DFT results

When t-zirconia is calculated with SevenNet-l3i5+D3(BJ) (machine-learned potential), the average volume per atom is 11 Å3/atom. As measured, it has a volume of 11.16 Å³/atom (diffraction).

When B₂NP (R3m) (+1% biaxial strain in the (0001) plane) is calculated with PBE, the average volume per atom is 9 Å3/atom.

We ran LDA on Sn₂Sb₂Se₅ (Cm) (-2% uniaxial strain along [100]) and found that its average volume per atom is 27 Å3/atom.

When In₃P₂As (P3m1) is calculated with PBE, the average volume per atom is 28 Å3/atom.

When α-Sn (Fd-3m) is calculated with GFN1-xTB (tight binding), the average volume per atom is 34 Å3/atom. Measurements on Sn (Fd-3m) find a volume of 34.19 Å³/atom (diffraction).

We ran MACE-MPA-0 (machine-learned potential) on ordered In₀.₈Ga₀.₂P (Imm2) and found that its average volume per atom is 26 Å3/atom.

When ordered In₀.₈Al₀.₂P (R3m) is calculated with PBE, the average volume per atom is 25 Å3/atom.

When cubic boron arsenide (F-43m) is calculated with PBEsol, the average volume per atom is 14 Å3/atom. Experiment gives BAs (F-43m) a volume of 13.63 Å³/atom (diffraction).

When KFe₂Se₂ (I4/mmm) (at 1.5 GPa) is calculated with PBE (remark: doubtful), the average volume per atom is 19 Å3/atom.

When Sb₄S₄BrI₃ (Pm) (+1% uniaxial strain along [001]) is calculated with PET-OMat-S+D3(BJ) (machine-learned potential), the average volume per atom is 28 Å3/atom.

We ran MACE-MPA-0 (machine-learned potential) on InGa3O6 (R32) and found that its average volume per atom is 11 Å3/atom.

When Rh₂NiCu (Cm) (-0.75% uniaxial strain along [100]) is calculated with LDA, the average volume per atom is 12 Å3/atom.

We ran PET-OMat-S (machine-learned potential) on Ta₂Nb₂CN₃ (P4/mmm) (at 6 GPa) and found that its average volume per atom is 11 Å3/atom.

We ran PET-OMat-S (machine-learned potential) on yttrium sesquicarbide (I-43d) (-1.5% uniaxial strain along [111]) and found that its average volume per atom is 14 Å3/atom.

When ordered Sn₀.₁₂₅Ge₀.₈₇₅ (R3m) is calculated with PBEsol, the average volume per atom is 24 Å3/atom.

We ran PET-MAD-S 1.6 (machine-learned potential) on Zn₃Cd₄SeTe₆ (Cm) and found that its average volume per atom is 31 Å3/atom.

We ran PBE on Co₅Pd₃Si₂Ge₂ (Pmm2) and found that its average volume per atom is 13 Å3/atom.

When Ag4SbAs (P4mm) is calculated with PET-MAD-S 1.6 (machine-learned potential), the average volume per atom is 20 Å3/atom.

We ran PET-OMat-S (machine-learned potential) on CO2 (P42/mnm) and found that its average volume per atom is 11 Å3/atom. When CO2 (Pa-3) is measured, the volume is 14.82 Å³/atom (150 K, diffraction).

When Ni₃Cu₃Sn₂ (Pmm2) is calculated with PBE, the average volume per atom is 14 Å3/atom.

We ran RPBE on RhCoAl₂ (P4/mmm) (-1.5% uniaxial strain along [100]) and found that its average volume per atom is 13 Å3/atom.

We ran EAM (force field) on Ti4Co5Ni (P4/mmm) (+1.6% uniaxial strain along [100]) and found that its average volume per atom is 14 Å3/atom.

When HfMo₂CN₂ (P3m1) is calculated with r²SCAN, the average volume per atom is 11 Å3/atom.

When wurtzite cadmium selenide (P6₃mc) (-1.5% uniaxial strain along [11-20]) is calculated with PBE, the average volume per atom is 30 Å3/atom. In experiments on unstrained CdSe (P63mc), the volume is 28.05 Å³/atom (diffraction).

When cubic germanium telluride is calculated with r²SCAN, the average volume per atom is 27 Å3/atom. When it is measured, the volume is 27.27 Å³/atom (diffraction).

When Mo₇RuN₈ (P-3m1) (-1.5% biaxial strain in the (0001) plane) is calculated with PBEsol, the average volume per atom is 10 Å3/atom.

We ran PBEsol on Co₃Fe₂ (C2/m) and found that its average volume per atom is 11 Å3/atom.

When Zn₄SSeTe₂ (P3m1) is calculated with Stillinger-Weber (force field), the average volume per atom is 25 Å3/atom.

When BaSrHf2O6 (P4/mmm) (+1.2% uniaxial strain along [110]) is calculated with PBEsol, the average volume per atom is 14 Å3/atom.

We ran r²SCAN on InGaO₃ (R3c) (+1.6% biaxial strain in the (11-20) plane) and found that its average volume per atom is 11 Å3/atom. In the lab, unstrained InGaO3 (P63/mmc) shows a volume of 11.42 Å³/atom (diffraction).

We ran MACE-MPA-0 (machine-learned potential) on LiAsF₄ (Cmmm) (at 8 GPa) and found that its average volume per atom is 11 Å3/atom.

We ran PBEsol on WRe (Cmmm) and found that its average volume per atom is 15 Å3/atom.